Computed values

r2SCAN with the coupling to phonons predicts that monoclinic Sc6O5 [C2/m, monoclinic] has a linear specific heat coefficient at the r2SCAN level of 20.55 mJ/(mol K²).

r2SCAN gives hexagonal PdBi [P63/mmc, hexagonal] a crystallographic density D_x of 11.57 g/cm³, an energy relative to competing phases of -47 meV atom⁻¹, an E_coh of 3.49 eV atom⁻¹ and a density of states at the Fermi level of 0.42 per eV per atom. Experiment gives PdBi (P63/mmc) a density of 11.88 g/cm³ (sobolevskite, X-ray density).

r2SCAN+rVV10 predicts that monoclinic ordered Mg0.8Zn0.2O [C2/m, monoclinic] has an average volume per atom of 9.3 Å³/atom.

r2SCAN predicts that monoclinic Na5NbO5 [C2/c, monoclinic] has a r2SCAN Boltzmann-transport lattice thermal conductivity κ_l along the best-conducting direction at room temperature of 3.83 W m-1 K-1.

r2SCAN predicts that orthorhombic Rb2PtO2(010) surface [Immm, orthorhombic] has a surface energy per unit area of 0.60 J/m2.

r2SCAN gives tetragonal BaHo2PdO5 [P4/mbm, tetragonal] a crystallographic density D_x of 8.82 g/cm³ and an energy relative to competing phases of 9 meV atom⁻¹.

the Boltzmann equation for a metal (r2SCAN, scaled by Ziman's formula, with PBEsol's spin-orbit correction) gives Hf4ZrC4 [I4/m] a ρ_ph(77 K) from Ziman's formula (r2SCAN, with any SOC correction) of 2.20 μΩ cm.

r2SCAN predicts that monoclinic Sc6SbSe3 [P21/m, monoclinic] has a ΔH_f of -1.28 eV atom⁻¹.

AMSET without the carriers' screening of phonons (r2SCAN's bands fitted to HSE06's, with spin-orbit coupling) predicts that hexagonal CaAl2P2 [P63/mmc, hexagonal] has a ratio of POP to total scattering rate for electrons in the pristine crystal at T = 600 K of 90 %, an AMSET n-type PF_best/PF_worst at 600 K and the optimal doping for the best axis of 18.8, a peak n-type thermoelectric power factor S²σ at 600 K along the most favorable axis, from AMSET of 55.9 μW/(cm K²), an AMSET n-type conductivity at 600 K for n = 10¹⁹ cm⁻³ of 69 S/cm and an electron mobility at n = 10¹⁹ cm⁻³ and 600 K (AMSET) of 43 cm² V⁻¹ s⁻¹.

Boltzmann equation in r2SCAN predicts that tetragonal Gd4Te7 [P-42m, tetragonal] (temperature: 300) (remark: without scattering by electrons or spins; metallic, and in good metals electrons carry most of the heat; the lattice part leaves out scattering by electrons, so may be too high) has an isotropic average of the lattice thermal conductivity at room temperature at the r2SCAN level of 2.7 W m-1 K-1, a r2SCAN BTE phonon thermal conductivity κ_ph in the direction of poorest heat conduction at room temperature of 2.19 W m-1 K-1 and a highest-to-lowest directional ratio of lattice thermal conductivity κ_l at room temperature obtained by solving the BTE with r2SCAN force constants of 1.32.

r2SCAN gives rhombohedral Ti5Ge2C3 [R-3m, rhombohedral] a bulk elastic modulus of 179 GPa.

r2SCAN gives orthorhombic LaNi2AsN [Cmcm, orthorhombic] a calculated VBM–CBM gap of 0.00 eV. Experimentally, LaNi2AsN (Cmcm) has a band gap of 0 eV (metallic, no gap).

r2SCAN gives monoclinic CsNaZnTe2 [C2/c, monoclinic] a high-frequency dielectric constant ε_∞ (r2SCAN) of 4.83.

HSE06 gives double perovskite Ba2InSbO6 a calculated min. direct gap of 2.71 eV, a calculated band gap with SOC of 2.71 eV, a crystallographic density D_x of 7.12 g/cm³ and an energy relative to competing phases of -56 meV atom⁻¹. Experimentally, Ba2InSbO6 (tetragonal) has a density of 7.33 g/cm³.

r2SCAN+rVV10 gives orthorhombic Sr2Ga(210) surface [Pnma, orthorhombic] an electron work function of 2.90 eV.

r2SCAN predicts that hexagonal Sr4Zn3Si5 [P-6m2, hexagonal] has an average volume per atom of 23.6 Å³/atom.